Simulation summary

Crystal  Space group  System  Theory  Remark  Result  observed
Au3Cu3Sn5Sb  P3m1  -  r2SCAN  -  volume 20.9 Å³/atom  -
cristobalite-like BPO4  -  +1% uniaxial strain along [100]  PBEsol  -  calculated band gap 7.48 eV  -
CuAu-type PtNi  -  at 8 GPa  r2SCAN  -  density of states within about 0.2 eV of the Fermi level 1.686 states/eV per atom  -
TaNbO5  Pmc21  +2.4% biaxial strain in the (010) plane, other dimensions held  HSE06@PBE  -  calculated band gap 4.51 eV  -
C15 Au2Na  -  -1.5% uniaxial strain along [110]  PBEsol  -  volume 20.1 Å³/atom  unstrained Au2Na (Fd-3m): volume 20.16 Å³/atom (diffraction)
Co4HfZrSi4  Cmmm  +1.5% biaxial strain in the (001) plane  PBEsol  -  energy relative to the unstrained cell 7.519 meV/atom; mean in-plane stress, positive in tension 6.117 GPa  -
Ba3SrTe4  Pm-3m  +2% uniaxial strain along [110]  PBEsol  -  lowest optical phonon at the zone centre (negative if imaginary) 39.08 cm⁻¹; mean electronic relative permittivity 6.232; long-wavelength refractive index (mean over directions) 2.496  -
GaN  -  +1% uniaxial strain along [11-20], other dimensions held  HSE06@PBE  -  calculated smallest direct gap 2.831 eV  unstrained GaN (wurtzite, P63mc): band gap 3.4 eV (optical)
hexagonal ScMn6Ge6  P6/mmm  -  PET-OMat-S (machine-learned potential)  -  volume 14.2 Å³/atom  volume 14.33 Å³/atom (diffraction)
trigonal ScGdO3  P3m1  -  HSE03  doubtful: the step to a band edge, which was taken from another method's bands, may not hold here  calculated band gap 5.23 eV  -
tetragonal In2PAs  P-4m2  +1.2% biaxial strain in the (001) plane  PBE+D3  -  lowest optical phonon at the zone centre (negative if imaginary) 67.52 cm⁻¹  -
tetragonal WTi2  I4/mmm  -1.5% biaxial strain in the (001) plane  PBEsol  -  lattice constant a 3.143 Å; lattice constant c 9.612 Å; density 9.776 g/cm³; mean distance to the nearest neighbour 2.675 Å; shortest distance from W to its first shell of neighbours 2.675 Å; longest distance from W to its first shell of neighbours 2.675 Å  -